1. I8Br3Cl (P1): r2SCAN+D3(BJ) bulk modulus 9 GPa
2. CdI2-type nickel ditelluride: LDA density of states within about 0.2 eV of the Fermi level 0.508 states/eV per atom, mean Fermi velocity 6.316 10⁵ m/s
3. LiSe2 (P21/c): HSE06 calculated smallest direct gap 1.086 eV
4. Mg2Ge4Te2SSe3 (Cm): r2SCANh+SOC (remark: doubtful: it includes the strain energy of another functional's geometry) energy of mixing from Mg2Ge4S3Se3 and Mg2Ge4Te3Se3 in the Cm structure -13.01 meV/atom
5. HfZrO (P3m1): LDA formation energy -2.0 eV per atom
6. gadolinium scandate (Pnma), -3% strain applied along the [001] axis: r2SCAN volume 12 Å³ per atom [lab value: unstrained GdScO3 (Pnma): volume = 12.47 Å³/atom (diffraction)]
7. TiAlC2 (P4/mmm): r2SCAN volume 10 Å³ per atom
8. Y4P3Se (I4/mmm): GAM volume 23 Å³ per atom
9. Li2MgI4 (C2/m): r2SCAN formation energy -1.4 eV per atom
10. TiTaWGa (F-43m), with the lattice vectors of TiTaWAl: r2SCAN (remark: doubtful) mean Fermi velocity 1.856 10⁵ m/s
11. B5N2SbPAs (Cm): HISS calculated band gap 0.0 eV
12. CaCr2As2 (P-3m1): PET-OMat-S (machine-learned potential) (remark: not the ground state) shear modulus (Hill average) 28.74 GPa, Young's modulus (Hill average) 71.83 GPa, elastic constant C11 71.41 GPa, elastic constant C12 28.40 GPa, elastic constant C13 32.60 GPa, elastic constant C33 109.5 GPa
13. RbLaS2 (R3m): rSCAN formation energy -2.1 eV per atom
14. NaHTe (P21/m): PBEsol lattice constant a 4.408 Å, lattice constant b 4.878 Å, lattice constant c 6.606 Å, density 3.640 g/cm³, mean distance to the nearest neighbour 2.038 Å, β of the conventional cell 103.1 °
15. hexagonal GeSb4Te7 (P-3m1), +1.5% uniaxial strain along [11-20]: rVV10 energy relative to the unstrained cell 1.198 meV/atom, uniaxial stress, positive in tension 0.768 GPa
16. NbPd2 (C2/m): PBEsol calculated band gap 0.0 eV
17. Sc2SeSCl2 (Pmm2): LC-ωPBE calculated band gap 7.3 eV
18. HgPbS (P3m1): HSE12s (remark: doubtful: it relaxed to a cell whose proportions differ from the given one's by over 8%) calculated band gap 1.0 eV
19. CdHg5S2Se4 (P1), ε_biax = +1% in the (001) plane: optPBE-vdW lowest optical phonon at the zone centre (negative if imaginary) 17.07 cm⁻¹
20. MoNiAl (Imma): PBEsol (remark: without LO-TO splitting) highest zone-center phonon frequency 571 cm⁻¹
21. BaCuAs2 (R-3m), with the lattice vectors of BaRhAs2: HSE06 density of states within about 0.2 eV of the Fermi level 0.497 states/eV per atom, mean Fermi velocity 6.143 10⁵ m/s
22. Cd3Mg2Te5 (Imm2): rev-vdW-DF2 calculated band gap 1.1 eV [lab value: Cd0.6Mg0.4Te (alloy, F-43m): band gap = 2.35 eV (film, 5 K)]
23. GeGa2O4 (Ama2), -2% biaxial strain in the (010) plane: r2SCAN calculated smallest direct gap 3.909 eV
24. Rh2CdHg3 (Cmmm), +1.5% strain applied along the [010] axis: PBEsol density of states within about 0.2 eV of the Fermi level 0.371 states/eV per atom, energy relative to the unstrained cell 1.090 meV/atom, uniaxial stress, positive in tension 1.384 GPa